Calculated properties

Calculations on In₄SSe (space group C2/m) with PET-OMAD-S (machine-learned potential) yield a mean atomic volume of 26 A^3/atom. With SevenNet-0 (machine-learned potential), we obtain for LaC₃O₆H₃ (space group R3m) a mean atomic volume of 11 A^3/atom. With PBEsol+U, we obtain for TiSnO4 (space group I-4m2) a mean atomic volume of 13 A^3/atom. With DFT-r2SCAN, we obtain for AgF (space group P6₃/mmc) (-1.2% biaxial strain in the (0001) plane) a mean atomic volume of 14 A^3/atom. Experimentally, unstrained AgF (Fm-3m) has a volume of 14.89 Å³/atom (diffraction). Calculations on β-MoB (+1.6% biaxial strain in the (001) plane) with MACE-MPA-0 (machine-learned potential) yield a mean atomic volume of 11 A^3/atom. In experiments on unstrained MoB (I41/amd), the volume is 10.23 Å³/atom (diffraction). Calculations on RbFeSe₂ (space group C2/c) (+0.8% biaxial strain in the (010) plane) with DFT-PBEsol yield a mean atomic volume of 28 A^3/atom. With HSE03, we obtain for HgSn (space group Pm3̄m) a mean atomic volume of 26 A^3/atom. Calculations on ZrCu₂Ga (space group Fm3̄m) with DFT (LDA) yield a mean atomic volume of 14 A^3/atom. With DFT-PBEsol, we obtain for BaMnWO6 (space group P312) (+1% uniaxial strain along [11-20]) a mean atomic volume of 14 A^3/atom. With TM, we obtain for Sr₃Ca₃As₄P₂ (space group P6̄2m) a mean atomic volume of 27 A^3/atom. Calculations on Sc₂AlN₃ (space group Cmcm) with DFT-HSE06 yield a mean atomic volume of 10 A^3/atom. Calculations on NaInS2 (space group P-3m1) with DFT-PBEsol yield a mean atomic volume of 21 A^3/atom. In experiments on NaInS2 (R-3m), the volume is 20.76 Å³/atom (diffraction). With DFT-r2SCAN, we obtain for PtSiS (space group Pca2₁) (at 10 GPa) a mean atomic volume of 15 A^3/atom. Calculations on CoNi3F4Br4 (space group Cm) with r2SCAN+rVV10 (remark: not the ground state) yield a mean atomic volume of 18 A^3/atom. With MACE-MPA-0 (machine-learned potential), we obtain for eta-AuSn₄ (space group Ccce) (-0.8% biaxial strain in the (001) plane) a mean atomic volume of 26 A^3/atom. When unstrained AuSn4 (Aea2) is measured, the volume is 24.84 Å³/atom (diffraction). With SevenNet-l3i5 (machine-learned potential), we obtain for Ni₄AuIn₃ (space group P4/mmm) (remark: doubtful: it relaxed to a cell whose proportions differ from the given one's by over 8%) a mean atomic volume of 15 A^3/atom. Calculations on GaAlPSb (space group R3m) with LAK yield a mean atomic volume of 25 A^3/atom. With DFT (LDA), we obtain for Sc3C2 (space group P-3m1) a mean atomic volume of 15 A^3/atom. With vdW-DF-C09, we obtain for rock salt CdS (space group Fm3̄m) (+3% uniaxial strain along [001]) a mean atomic volume of 20 A^3/atom. Measurements on unstrained CdS (F-43m) find a volume of 24.81 Å³/atom (diffraction). Calculations on MgZn₅ (space group R32) with PET-OMAD-S (machine-learned potential) yield a mean atomic volume of 15 A^3/atom. Calculations on TiP-type ZrAs (space group P63/mmc) with rev-vdW-DF2 yield a mean atomic volume of 20 A^3/atom. In the lab, ZrAs (P63/mmc) shows a volume of 20.16 Å³/atom (diffraction). Calculations on Ca2SnTe3 (space group Immm) with DFT (LDA) yield a mean atomic volume of 31 A^3/atom. With HSE06+D3(BJ), we obtain for HfSTe (space group P3m1) a mean atomic volume of 25 A^3/atom. Calculations on Ti₆AuTe₂ (space group P6̄2m) with PET-OMAD-S (machine-learned potential) yield a mean atomic volume of 18 A^3/atom.